Calculated properties

Cd$_3$HgSe$_2$S$_2$ [#6]
functional: Stillinger-Weber (force field)
volume: 26.3 Å³ per atom

B2 CoFe [Pm-3m]
functional: EAM (force field)
volume: 11.4 Å³ per atom
experimental value: volume = 11.66 Å³/atom (diffraction)